Simulation summary

crystal	symmetry	theory	bulk modulus [GPa]	measured
monoclinic AlNbO4	C2/m	r²SCAN	179	-
ordered YSe1.75S0.25	P1, no. 1	r²SCAN	75	-
Ca2Rh2Si	C2/c, no. 15	r²SCAN	80	-
Dy2Pd2Cd	P4/mbm, no. 127	r²SCAN	90	-
Ba3Rh2RuO9	R3m, no. 160	r²SCAN	109	-
FeP2O7	P21	r²SCAN+U	59	-
CaCuO2	Cmmm, no. 65	r²SCAN	128	CaCuO2 (P4/mmm): bulk modulus 96 GPa
KOH·4H2O	P21/c	r²SCAN+rVV10	21	-